We ran WC on a W atom occupying a Ti lattice site (site 1 of 5) in tetragonal Ta₃Ti₅N₄ (P4mm, #99) (substituted fraction x = 1/20) and found that its DOS within ~0.4 eV of E_F is 0.700 states/eV per atom.
We ran r2SCAN on a (101̄0) thin film of CuZr₆As₂ (around 13 Å in thickness, indices relative to the ordered structure's axes, outermost Zr exchanged for Hf) and found that its electron work function is 3.82 eV.
We ran HSE06+D3 on a sheet of HfPt3S8 (C2/m) (1 layer) and found that its cleavage energy is 0.27 J m⁻².
When a sheet of PtV2Te6 (C2/m) (2 layers) is calculated with r2SCAN+D3(BJ)-ATM, the DOS within ~0.2 eV of E_F is 0.550 states/eV per atom, the spin polarization near the Fermi level is 48.98 % and the largest on-site spin moment is 1.847 Bohr magnetons.
When the (001) surface of Tl2RuCl2Br4 (C2/m) (11.6 Å film) is calculated with HSE06 (remark: doubtful: this k-mesh is coarse for a metal), the electron affinity χ is 5.33 eV.
When an Ag atom occupying a Cr lattice site in L12 Pt₃Cr (substituted fraction x = 1/8) is calculated with r2SCAN, the DOS within ~0.4 eV of E_F is 1.081 states/eV per atom, the spin polarization near the Fermi level is 43.45 % and the largest on-site spin moment is 3.191 Bohr magnetons.
We ran PBEsol on HfPtGe (Pnma) and found that its formation energy per atom is -0.96 eV/atom.
We ran r2SCAN+rVV10 on a N atom occupying a S lattice site in 1T-NbS₂ (P3̄m1, #164) (substituted fraction x = 1/18) and found that its DOS within ~0.4 eV of E_F is 0.422 states/eV per atom.
When Mg2Al2S2Se3 (P-3m1) is calculated with rVV10, the electron effective mass is 0.18 m_e.
We ran HSE06 on the (112̄0) face of rhombohedral ordered Mg₀.₂₅Cd₀.₂₅Zn₀.₅Te (R3m, #160) (film thickness 8.8 Å) and found that its electron affinity χ is 3.26 eV.
When tetragonal Cu₄Ti (I4/m, #87) is calculated with r2SCAN, the formation energy per atom is -0.09 eV/atom. Experiment gives Cu4Ti (Pnma) a formation enthalpy of -27.65 kJ/mol (calorimetry).
When orthorhombic Ga₂PtCa (Cmcm, #63) is calculated with HSE06, the calculated band-gap energy is 0.00 eV.
We ran r2SCAN+rVV10 on trigonal Ag₃MgCa₂ (P3̄m1, #164) and found that its DOS within ~0.4 eV of E_F is 0.481 states/eV per atom.
We ran BEEF-vdW on α-Ta₂C (P3̄m1, #164) and found that its DOS within ~0.4 eV of E_F is 0.277 states/eV per atom.
We ran optB86b-vdW on D022 Al₃Ti (I4/mmm, #139) and found that its DOS within ~0.4 eV of E_F is 0.477 states/eV per atom.
We ran r2SCAN on the (010) face of monoclinic Bi₂AgS₃F (P2₁/m, #11) (film thickness 5.9 Å) and found that its ionization energy is 5.27 eV.